Computed values

We ran DFT (r2SCAN) on YbMn<sub>2</sub>Sb<sub>2</sub> [P-3m1, no. 164] and found that its ρ is 6.83 g/cm³, its energy relative to competing phases is -63 meV/atom, its crystal binding energy relative to isolated atoms is 3.34 eV atom⁻¹ and its density of states at the Fermi level is 0.13 per eV per atom. We ran HSE06+D3 on Zn3MnO4 [P3m1] and found that its atomic volume is 11.9 Å^3/atom. We ran r²SCAN with independent particles and HSE06's gap on Lu<sub>2</sub>TiO<sub>5</sub> [C2/m, no. 12] (gap: HSE06, wavelength: 589, thickness: 500) and found that its spread of the absorption onset energy E<sub>onset</sub> between polarisations is 0.42 eV, its α at λ = 589 nm is 0.00 per μm, its independent-particle electronic dielectric constant is 4.27 and its Abbe no. is 33.6. When Cs<sub>3</sub>Ca<sub>2</sub>Cl<sub>7</sub> [I4/mmm, no. 139] is calculated with DFT (r2SCAN), the ρ is 2.96 g/cm³, the energy relative to competing phases is -1 meV/atom and the crystal binding energy relative to isolated atoms is 3.83 eV atom⁻¹. We ran a test of r²SCAN's magnetic order (no splitting calculated) on KCuF<sub>4</sub> [I4/mcm, no. 140] and found that its average altermagnetic spin splitting (HSE06) is 0.000 eV. When BiGeTe<sub>3</sub> [P2<sub>1</sub>/c, no. 14] is calculated with r²SCAN+D4, the magnetization M is 0.00 μB/atom. When Cs3TiS4 [Pmm2] is calculated with r²SCAN+rVV10, the atomic volume is 32.9 Å^3/atom. We ran DFT (r2SCAN) on Fe<sub>3</sub>Sb [P6<sub>3</sub>/mmc, no. 194] and found that its E<sub>AFM</sub> − E<sub>FM</sub> at the same geometry is 51.8 meV per magnetic atom, its change in ferromagnetic stabilization energy per 1% increase in volume is -1.32 meV per magnetic atom, its (V_↑↑ − V_↑↓)/V_↑↓ is -0.96 % and its ratio of magnetic moment magnitudes, parallel to antiparallel spin order is 1.00. We ran DFT (r2SCAN) on Ti3Co5B2 [P4/mbm] (no spin) and found that its ρ is 7.18 g/cm³, its crystal binding energy relative to isolated atoms is 5.48 eV atom⁻¹ and its density of states at the Fermi level is 0.45 per eV per atom. In experiments on SbO2 (cervantite, Pna21), the density is 6.64 g/cm³ (synthetic). In experiments on SbO2 (phase not stated), the cohesive energy is 4.1853 eV per atom (0 K). When β-SbO<sub>2</sub> is calculated with DFT (r2SCAN), the ρ is 6.61 g/cm³, the energy relative to competing phases is -85 meV/atom and the crystal binding energy relative to isolated atoms is 4.24 eV atom⁻¹. Experimentally, FeBr3 (R-3) has an ordered moment of 4.9 μB (single crystal, for Fe, 4.8 K, single-crystal neutron diffraction). When FeBr<sub>3</sub> [R-3c, no. 167] is calculated with r²SCAN+rVV10, the maximum on-site magnetic moment is 3.81 Bohr magnetons, the saturation magnetisation μ_0M_s is 0.00 T and the FM stabilisation energy against the most favourable competing order is -173 meV per magnetic atom. We ran r²SCANh on Cu2ZnSiS4 [Pc] (no spin) and found that its enthalpy of formation is -0.73 eV atom⁻¹.